Calculated properties

W2MoS4Se2 [Cm] / GLLB-SC / calculated minimum direct band gap 1.992 eV
Al1 B3 N4 [Pm, monoclinic], -2% uniaxial strain parallel to [100] / GW (G₀W₀@PBEsol) / calculated minimum direct band gap 4.939 eV
Ca2 H4 Mg1 O10 P2 [P-1, triclinic], +1% biaxial strain parallel to (001) / PBE0@PBE / calculated minimum direct band gap 8.348 eV
Ga1 N2 Y1 [I4_1/amd, tetragonal], with the lattice vectors of YInN2 / BLYP / calculated minimum direct band gap 0.763 eV
WS2 [P63/mmc], +1% biaxial strain in the (0001) plane / PBE+D3(BJ) / calculated minimum direct band gap 1.702 eV [lab value: WS2 (P63/mmc): smallest direct gap 1.97 eV (roughly, as the A exciton's energy, at an unstated temperature, by spectroscopic ellipsometry, on exfoliated multilayer flakes)]
Ge1 N4 Si2 [Pm, monoclinic], +3% uniaxial strain parallel to [100] / HSE06@PBE / calculated minimum direct band gap 5.172 eV
Al12As9SbP2 [Pm], +2.4% biaxial strain in the (010) plane / HSEsol / calculated minimum direct band gap 1.742 eV
HfTiO4 [P21/m], +1.2% biaxial strain in the (010) plane / GGA-PBE / calculated minimum direct band gap 3.390 eV
PbSi5C6 [P3m1] / HSE06@PBE / calculated minimum direct band gap 1.903 eV
O4 Sc1 Ta1 [P-4m2, tetragonal], with the lattice vectors of YTaO4 / GW (G₀W₀@PBE) / calculated minimum direct band gap 4.011 eV
GaAlN2 [P4/mmm], +0.8% biaxial strain in the (001) plane / PBE0@PBE / calculated minimum direct band gap 3.958 eV
Ga1 Li1 Mo2 O8 [P-1, triclinic], -3.6% biaxial strain parallel to (010) / LDA / calculated minimum direct band gap 3.147 eV
Ge2 O5 Zn1 [Cmcm, orthorhombic] / HSE06@PBE / calculated minimum direct band gap 3.624 eV
Al1 Ga1 In2 N4 [Pm, monoclinic], +1% biaxial strain parallel to (010) / PBE0@PBE / calculated minimum direct band gap 2.360 eV
ZnSnAl4O8 [C2/m], +1.5% biaxial strain in the (001) plane / HSE06@PBE / calculated minimum direct band gap 2.125 eV
Al1 Ga2 O6 Y1 [Cm, monoclinic], with the lattice vectors of InGa2AlO6 / HSE06 / calculated minimum direct band gap 5.070 eV